B2PSb (R3m) was studied in PET-OMat-S+D3(BJ) (machine-learned potential), where its mean atomic volume equals 14.6 Å3/atom.

Within r2SCAN+D3(BJ)+SOC, rhombohedral In6Au2CuPd3 (#148) is found to have a mean atomic volume of 20.3 Å3/atom.

Within r2SCAN+rVV10, MgScRhSn (F-43m) is found to have a mean atomic volume of 18.4 Å3/atom.

Within r2SCAN, cooperite (platinous sulfide) (-0.5% uniaxial strain along [100]) is found to have a mean atomic volume of 18.6 Å3/atom. Experimentally, unstrained PtS (P42/mmc) has a volume of 18.36 Å³/atom (diffraction).

monoclinic Al4N2PSb (#8) was studied in PBEsol, where its mean atomic volume equals 15.4 Å3/atom.

tetragonal ordered Hf0.5Ti0.5Sn2 (#97) was studied in optPBE-vdW, where its mean atomic volume equals 24.6 Å3/atom.

Na2HgSiS4 (I-42m) was studied in HISS+SOC, where its mean atomic volume equals 24.0 Å3/atom.

Within MACE-MPA-0 (machine-learned potential), SnGeSeTe (P4mm) (at 4.5 GPa) is found to have a mean atomic volume of 25.8 Å3/atom.

AlGa2NAs2 (Imm2) (+0.75% uniaxial strain along [100]) was studied in LDA, where its mean atomic volume equals 17.8 Å3/atom.

Within PBEsol, tetragonal Ga2Hf8SiGe (#89) is found to have a mean atomic volume of 18.8 Å3/atom.

MgGeZn2S2O2 (Pmm2) was studied in PBEsol, where its mean atomic volume equals 18.3 Å3/atom.

Within PBEsol, tetragonal ZnAl2Se4 (zinc aluminum selenide) (#111) (+0.75% uniaxial strain along [110]) is found to have a mean atomic volume of 23.5 Å3/atom. As measured, unstrained ZnAl2Se4 (I-4) has a volume of 23.58 Å³/atom (diffraction).

cubic SnMn4Mg (#216) was studied in N12, where its mean atomic volume equals 12.9 Å3/atom.

Within PET-OMat-S+D3(BJ) (machine-learned potential), trigonal Au2KRbSe2 (#164) is found to have a mean atomic volume of 27.9 Å3/atom.

Within SevenNet-0 (machine-learned potential), Li3NbS3Te (R3m) is found to have a mean atomic volume of 30.1 Å3/atom.

trigonal Cd2Mg2SSe3 (#156) (-1% biaxial strain in the (11-20) plane) was studied in PET-MAD-S 1.6+D3(BJ) (machine-learned potential), where its mean atomic volume equals 26.0 Å3/atom.

Within WC, ScAlN2 (P-4m2) is found to have a mean atomic volume of 12.3 Å3/atom.

Within rVV10, rhombohedral Ge2ScSbSe5 (#160) is found to have a mean atomic volume of 26.2 Å3/atom.

orthorhombic Cu2AuAgCa2Si4 (#21) was studied in HISS+SOC, where its mean atomic volume equals 17.6 Å3/atom.

Within r2SCAN, tetragonal Ni2BaP2 (#139) (at 1.5 GPa) is found to have a mean atomic volume of 18.0 Å3/atom.

orthorhombic HgCdSTe (#25) (+0.8% biaxial strain in the (001) plane) was studied in PET-MAD-S 1.6 (machine-learned potential), where its mean atomic volume equals 30.3 Å3/atom.

monoclinic Ba2CN2BrI (#8) (at 1.5 GPa) was studied in MACE-MPA-0+D3(BJ) (machine-learned potential) (remark: doubtful: it relaxed to a cell whose proportions differ from the given one's by over 8%), where its mean atomic volume equals 27.2 Å3/atom.

Mo3W (Pm-3n) was studied in r2SCAN+SOC, where its mean atomic volume equals 16.0 Å3/atom.

HSbS2 (C2/m) was studied in BLYP+D3, where its mean atomic volume equals 23.0 Å3/atom.

Within PBEsol, tetragonal ZrCu4S4 (#121) is found to have a mean atomic volume of 17.8 Å3/atom.

Within LDA, trigonal In8P4As3Sb (#156) is found to have a mean atomic volume of 27.0 Å3/atom.

tetragonal ordered Cd0.75Hg0.25Se (#121) was studied in LDA, where its mean atomic volume equals 27.7 Å3/atom.

Within r2SCAN+SOC, orthorhombic AuSr2 (#58) (+2.4% biaxial strain in the (010) plane) is found to have a mean atomic volume of 42.3 Å3/atom.

Y6Co4NiPd (I4/mmm) (+1.2% uniaxial strain along [100]) was studied in HSE06, where its mean atomic volume equals 20.7 Å3/atom.

Within rVV10, 2H-chromium disulfide is found to have a mean atomic volume of 16.8 Å3/atom.

Within PBEsol, tetragonal MoCs2Br5 (#123) (remark: not the ground state) is found to have a mean atomic volume of 37.6 Å3/atom.

Within MACE-MPA-0 (machine-learned potential), Ba2BiSbO2Te3 (Cm) is found to have a mean atomic volume of 30.9 Å3/atom.